PBEsol run on hexagonal SiO2 (space group P6_222, hexagonal) finished: mean atomic volume = 13.8 A^3/atom; vs experiment: volume = 13.23 Å³/atom (diffraction)
LDA run on rhombohedral Zn7S6Se (space group R3m, rhombohedral) finished: mean atomic volume = 19.1 A^3/atom
LDA run on hexagonal Cu2SeTe (space group P-6m2, hexagonal) finished: formation enthalpy = 0.06 eV per atom
r2SCAN run on orthorhombic Ag2Cu2Al (space group Immm, orthorhombic), +1.2% biaxial strain in the (100) plane finished: average DOS within approximately ±0.2 eV of the Fermi level = 0.260 states/eV per atom, strain energy E_s = 1.929 meV/atom, direction-averaged in-plane stress σ_ip (positive for tension) = 1.801 GPa
LDA run on trigonal ScGe2SbSe5 (space group P3m1, trigonal) finished: formation enthalpy = -0.69 eV per atom
PBEsol run on rhombohedral LaY (space group R3m, rhombohedral), -1.5% biaxial strain in the (0001) plane finished: average DOS within approximately ±0.2 eV of the Fermi level = 1.425 states/eV per atom, strain energy E_s = 4.092 meV/atom, direction-averaged in-plane stress σ_ip (positive for tension) = -1.343 GPa
PBE+D3(BJ) run on orthorhombic W2SSe3 (space group Pmn2_1, orthorhombic), -0.75% biaxial strain in the (001) plane finished: mean atomic volume = 19.0 A^3/atom
PBE0@PBE run on rhombohedral GaAlO3 (space group R3c, rhombohedral), +2.4% uniaxial strain along [0001], other dimensions held finished: calculated direct gap E_g,dir = 6.199 eV; vs experiment: GaAlO3 (alloy, R-3c): band gap = 6.45 eV (film, XPS energy-loss onset)
PBE run on tetragonal BaSrHf2O6 (space group P4/mmm, tetragonal) (remark: doubtful) finished: m_h* (harmonic average over directions) = 1.242 m_0
PBEsol run on KZn2BO3Cl2 (space group R32), +0.8% biaxial strain in the (0001) plane finished: calculated energy gap = 3.84 eV; vs experiment: unstrained KZn2BO3Cl2 (R32): optical gap = 6.39 eV (UV absorption)
PBE run on orthorhombic HfMoO5 (space group Amm2, orthorhombic) (remark: doubtful) finished: average DOS within approximately ±0.2 eV of the Fermi level = 0.179 states/eV per atom
PBEsol run on monoclinic PdP2 (space group C2/c, monoclinic), +0.5% biaxial strain in the (001) plane finished: calculated energy gap = 0.32 eV; vs experiment: unstrained PdP2 (C2/c): band gap = 0.65 eV
PBE run on monoclinic Zr2Ti3N5 (space group C2/m, monoclinic) finished: formation enthalpy = -1.70 eV per atom
PBEsol run on rhombohedral Y2ScAlN4 (space group R3m, rhombohedral), R3m order with 20% unlike pairs finished: calculated energy gap = 0.15 eV
r²SCAN+rVV10 run on trigonal HfZrTi2Cr8 (space group P3m1, trigonal) (remark: doubtful: it includes the strain energy of another functional's geometry) finished: formation enthalpy = 0.13 eV per atom
PBE run on cubic Cu (space group Fm-3m, cubic) finished: electronic DOS g(E_F) = 0.308 states/eV per atom, Fermi velocity averaged over the Fermi surface = 10.81 10⁵ m/s